Within PET-OMAD-S (machine-learned potential), LuCuGe (P63mc, #186) (remark: without LO-TO splitting) is found to have a highest Γ-point phonon frequency of 214 cm⁻¹.

Within OFR2, FeRhCoSi (F-43m, #216) is found to have a volume per atom of 11.9 Å³/atom.

Within r²SCAN, ceria (CeO2) (uniaxially strained by +2.4% along [110]) is found to have a volumetric mass density of 7.065 g/cm^3, an average nearest-neighbor distance of 2.333 Å, a minimum first-shell coordination distance d_min of Ce of 2.333 Å, a longest Ce bond length in the first coordination shell of 2.387 Å and a mean transverse normal strain of -0.790 %. Experiment gives unstrained CeO2 (cubic, Fm-3m) a density of 7.3 g/cm³.

Within PET-OMat-S (machine-learned potential), TaVSi2Sb2 (P4mm) is found to have a formation energy from the elements of -0.28 eV per atom.

Ge2STe (Cm) (+1% biaxial strain in the (100) plane) was studied in SCAN, where its theoretical minimum direct energy gap equals 0.474 eV.

Within r²SCAN, lithium barium orthosilicate (Li2BaSiO4) (I-42m, #121) is found to have a volume per atom of 12.3 Å³/atom. Measurements on Li2BaSiO4 (P63cm) find a volume of 12.55 Å³/atom (298 K, diffraction).

LaCoAl (C2/m, #12) was studied in PBEsol+DMFT, where its theoretical E_g equals 0.00 eV.

Within HSE06, YNi2Ge (R-3m, #166) is found to have an elastic tensor component C13 of 70.09 GPa, an elastic tensor component C33 of 124.8 GPa, an elastic tensor component C44 of 28.20 GPa, an isotropic Poisson ratio (VRH) of 0.321, a longitudinal sound velocity v_l (polycrystalline) of 4.883 km/s and a speed of sound (shear waves, polycrystal) of 2.505 km/s.

Within Stillinger-Weber (force field), Cd2HgZnSe3S (Pmm2, #25) (+2.4% equibiaxial strain in (001), other strain components zero) (remark: without LO-TO splitting) is found to have a highest Γ-point phonon frequency of 396 cm⁻¹.

Within MACE-MPA-0 (machine-learned potential), TiMoVCrC2 (P4mm) is found to have an incompressibility of 262 GPa.

KInH2 (Cmcm, #63) was studied in SG4, where its volume per atom equals 21.1 Å³/atom.

Within GGA-PBEsol, CdHg3Zn4Se8 (P3m1, #156) is found to have a Voigt–Reuss–Hill shear modulus of 19.20 GPa, a Young's modulus E in the Hill approximation of 51.72 GPa, an elastic tensor component C11 of 79.75 GPa, an elastic tensor component C12 of 44.27 GPa, an elastic tensor component C13 of 39.63 GPa and an elastic tensor component C33 of 102.0 GPa.

InSbSeTe2 (Cm) was studied in rVV10, where its volume per atom equals 31.0 Å³/atom.

Within AM05, In2Au4AsBi (Fmmm, #69) (cell parameters taken from In2Au4SbBi) (remark: doubtful) is found to have a DOS near E_F (about ±0.2 eV) of 0.483 states/eV per atom.

Within GGA-PBEsol, Hf3Zr (Pm-3m, #221) is found to have an intrinsic resistivity at 300 K of 31.0 μΩ-cm.

D03-ordered triiron aluminide (under biaxial strain of +2.4% in the (111) plane) was studied in r2SCAN+SOC, where its theoretical E_g equals 0.00 eV. When unstrained Fe3Al (Fm-3m) is measured, the band gap is 0 eV (metallic, no gap).

Cd2Hg2STe3 (R3m) was studied in Stillinger-Weber (force field), where its elastic tensor component C44 equals 17.14 GPa, its isotropic Poisson ratio (VRH) equals 0.322, its longitudinal sound velocity v_l (polycrystalline) equals 3.252 km/s, its speed of sound (shear waves, polycrystal) equals 1.667 km/s and its Debye temperature from elastic wave velocities equals 176.2 K.

γ-TiCu (under biaxial strain of +1.2% in the (100) plane) was studied in r²SCAN (remark: without LO-TO splitting), where its highest Γ-point phonon frequency equals 307 cm⁻¹.

LaInSi2 (P-3m1, #164) was studied in HSE06 (remark: without LO-TO splitting), where its highest Γ-point phonon frequency equals 314 cm⁻¹.

Within HSE06, MgCu2SiSeTe3 (Cm, #8) (+2.25% equibiaxial strain in (001), other strain components zero) is found to have an average nearest-neighbor distance of 2.502 Å, a minimum first-shell coordination distance d_min of Se of 2.338 Å and a longest Se bond length in the first coordination shell of 2.674 Å.

laitakarite (Bi4Se3) (R-3m) was studied in HSE06+D3(BJ), where its volume per atom equals 28.7 Å³/atom. As measured, it has a volume of 30.08 Å³/atom (diffraction).

Ag2InAlSeS3 (P1, #1) was studied in PET-OMat-S (machine-learned potential) (remark: without LO-TO splitting), where its highest Γ-point phonon frequency equals 404 cm⁻¹.

MgZrNi2 (Amm2) was studied in GGA-PBEsol, where its DOS near E_F (about ±0.2 eV) equals 0.706 states/eV per atom, its Voigt–Reuss–Hill shear modulus equals 37.18 GPa, its Young's modulus E in the Hill approximation equals 100.3 GPa, its orientationally averaged unscreened plasma frequency equals 3.873 eV, its product of resistivity and electron mean free path, averaged over directions equals 13.17 10⁻¹⁶ Ω m² and its isotropic Poisson ratio (VRH) equals 0.348.

VGa (Cmcm, #63) was studied in HSE06 (remark: without LO-TO splitting), where its highest Γ-point phonon frequency equals 328 cm⁻¹.